DFT results

When Ba3Ni3O8 (space group P-3m1) is calculated with r2SCAN+U, the calculated energy gap is 0.0 eV.
When CdI2-type MnI2 is calculated with r2SCAN+U+rVV10, the heat of formation is -0.8 eV/atom. Experiment gives it a formation enthalpy of -58 kcal/mol (298 K).
We ran DFT (PBE) on MnPdSi (space group P-62m, No. 189) and found that its volume is 14 Å3/atom.
We ran r2SCAN+U on RbVCl3 (space group Pm-3m, No. 221) and found that its largest local moment is 2.52 Bohr magnetons, its magnetisation μ_0M is 0.00 T and its energy of the lowest non-ferromagnetic order relative to the ferromagnetic state is -44 meV per magnetic atom. Experiment gives RbVCl3 (P63/mmc) an ordered moment of 2.3 μB (for V, extrapolated to 0 K).
We ran HSE06 hybrid DFT on IrAsI (space group P-3m1, No. 164) and found that its calculated energy gap is 1.1 eV.
We ran DD-r2SCANH on BC2N (space group Pm, No. 6) and found that its calculated energy gap is 1.4 eV. In the lab, BC2N (phase not stated) shows a band gap of 2.0 eV.
We ran r2SCAN meta-GGA on MoF3 (space group Im-3, No. 204) and found that its volume is 18 Å3/atom. When MoF3 (Pm-3m) is measured, the volume is 14.81 Å³/atom (diffraction).
When NaGdPb (space group P63/mmc, No. 194) is calculated with DFT (PBE), the heat of formation is -0.3 eV/atom.
When KNaLi2O2 (space group P4/nmm, No. 129) is calculated with r2SCAN meta-GGA, the modulus of rigidity is 28 GPa and the elastic modulus (E) is 72 GPa.
We ran DFT (PBE) on SrBiO2Br (space group P21/m) and found that its ρ is 5.67 g/cc and its cohesive energy of the solid is 4.29 eV/atom.
When RbAuBr3 (space group C2/m, No. 12) is calculated with PBE0, the calculated smallest direct gap is 2.71 eV and the ρ is 4.67 g/cc.
We ran r2SCAN+rVV10 on Rb2NiBr5 (space group P4/mmm, No. 123) and found that its magnetic moment is 0.0 μB/atom.
We ran DFT (PBEsol) on Ca2CuO3 (space group Immm) and found that its magnetic moment is 0.0 μB/atom.
When TiICl2 (space group P-1) is calculated with r2SCAN+U, the volume is 32 Å3/atom.
When MoN (space group Pnma) is calculated with DFT (PBEsol), the heat of formation is -0.6 eV/atom. Experimentally, MoN (phase not stated) has a formation enthalpy of -0.369 eV/atom.
We ran DFT (PBE) on TiVF6 (space group P-31c, No. 163) and found that its volume is 13 Å3/atom.
When ZrMnP (space group P-62m, No. 189) is calculated with r2SCAN meta-GGA, the volume is 15 Å3/atom.
When CsLiSO4 (space group P4/nbm, No. 125) is calculated with r2SCAN meta-GGA, the ρ is 3.11 g/cc, the energy above the convex hull of competing phases is 106 meV/atom and the cohesive energy of the solid is 4.32 eV/atom.
When Mn3Se2S (space group Cmcm, No. 63) (transition: Néel) is calculated with r2SCAN fit to orders, the Curie-Weiss temperature from energy mapping is -1010 K, the spin-wave bandwidth from exchange constants fitted to magnetic orderings is 83 meV and the spin-wave velocity (total-energy mapping) is 38.4 km s⁻¹.
When LaLuN2 (space group R-3m) is calculated with r2SCAN meta-GGA, the magnetic moment is 0.0 μB/atom.
We ran HSE06 hybrid DFT on ordered Ga0.5Al1.5Te3 (space group P1, No. 1) and found that its calculated smallest direct gap is 1.82 eV.
We ran r2SCAN meta-GGA on BeB2C2 (space group Cc, No. 9) and found that its r2SCAN high-frequency relative permittivity is 7.25.
We ran r2SCAN meta-GGA on Mn3Fe5Co8 (space group Pm-3m) and found that its heat of formation is -0.2 eV/atom.
When Cs6BiTeF (space group F-43m, No. 216) is calculated with r2SCAN meta-GGA, the incompressibility is 11 GPa.